Calculated properties

PET-OMat-S (machine-learned potential) gives LaY (space group R-3m, #166) a shear modulus (Hill average) of 20.92 GPa, a Young's modulus (Hill average) of 50.89 GPa, an elastic constant C11 of 62.91 GPa, an elastic constant C12 of 17.81 GPa, an elastic constant C13 of 11.54 GPa and an elastic constant C33 of 61.86 GPa.

GGA-PBEsol predicts that ordered In0.75Al0.25P0.75As0.25 (space group P3m1, #156) (in the Ga3AlP3As lattice) (remark: doubtful) has a mean electronic relative permittivity of 9.849 and a long-wavelength refractive index (mean over directions) of 3.138.

PET-OMat-S (machine-learned potential) predicts that Fe2O5Ti (space group Cmc21, #36) has a volume of 11.8 Å³/atom. Measurements on Fe2O5Ti (C2/c) find a volume of 10.43 Å³/atom (diffraction).

r2SCAN0 predicts that ordered Cd0.25Zn0.75S0.5Se0.5 (space group P3m1, #156) (under uniaxial strain of +2.4% in the [1-100] direction, other dimensions fixed) has a theoretical smallest direct gap of 2.680 eV.

PBE+D3(BJ) gives 3R-MoSe2 (space group R3m, #160) (-0.75% isotropic strain within the (0001) plane) a lattice constant a of 3.259 Å, a lattice constant c of 19.07 Å, a density of 7.210 g/cm³, a mean distance to the nearest neighbour of 2.523 Å, a shortest distance from Se to its first shell of neighbours of 2.523 Å and a longest distance from Se to its first shell of neighbours of 2.524 Å. In the lab, unstrained MoSe2 (3R, R3m) shows a = 3.296 Å. In the lab, unstrained MoSe2 (P63/mmc) shows a density of 6.9 g/cm³.

WC predicts that ordered Cd0.25Zn0.75S0.75Se0.25 (space group Pm, #6) has a hole mass (harmonic mean over directions) of 0.348 m_e.

r²SCAN predicts that HfZr2SiO8 (space group Pmmm) (at 7.5 GPa) has a mean electron effective mass of 0.64 m_e.

GGA-PBE gives w-BN (remark: without LO-TO splitting) a highest zone-center phonon frequency of 1111 cm-1. Experimentally, BN (hexagonal, AA' stacking, P63/mmc) has a highest zone-centre phonon of 1367 cm⁻¹ (infrared spectroscopy).

PET-OMat-S (machine-learned potential) gives FeMn2 (space group P-3m1) an elastic constant C44 of 62.13 GPa, a Poisson's ratio (Hill average) of 0.288, a longitudinal speed of sound in a polycrystal of 5.260 km/s, a transverse speed of sound in a polycrystal of 2.870 km/s and an elastic Debye temperature of 426.7 K.

PET-OMAD-S (machine-learned potential) gives ordered AgAsS1.5Te0.5Se (space group Cm, #8) a volume of 25.2 Å³/atom.

GGA-PBE predicts that O4TaY (space group P-4m2, #115) has a formation energy of -3.02 eV/atom. In experiments on O4TaY (M' monoclinic, P2/c), the formation enthalpy is -2067 kJ/mol, or -3.571 eV/atom (powder, 298 K, oxide melt solution calorimetry with literature oxide enthalpies).

PET-OMat-S (machine-learned potential) predicts that Al2Ga4N8ScY (space group I-4m2, #119) has a formation energy of -0.90 eV/atom.

DFT-LDA predicts that Co3NiSi8 (space group I4/mmm) (+1.5% uniaxial strain along [110]) has a density of states within about 0.4 eV of the Fermi level of 0.282 states/eV per atom.

GGA-PBE predicts that Mn3IrAl3Sn (space group P-6m2) has a net magnetic moment of 0.70 μB/atom.

GGA-PBEsol predicts that TiCoGa5 (space group P4/mmm) (-1% uniaxial strain along [001]) has a density of states within about 0.2 eV of the Fermi level of 0.425 states/eV per atom.

GGA-PBE predicts that ordered K0.5Li0.5NbO3 (space group R3m, #160) (ordered R3m structure with 70% unlike-atom pairs) has a mean electron effective mass of 2.36 m_e.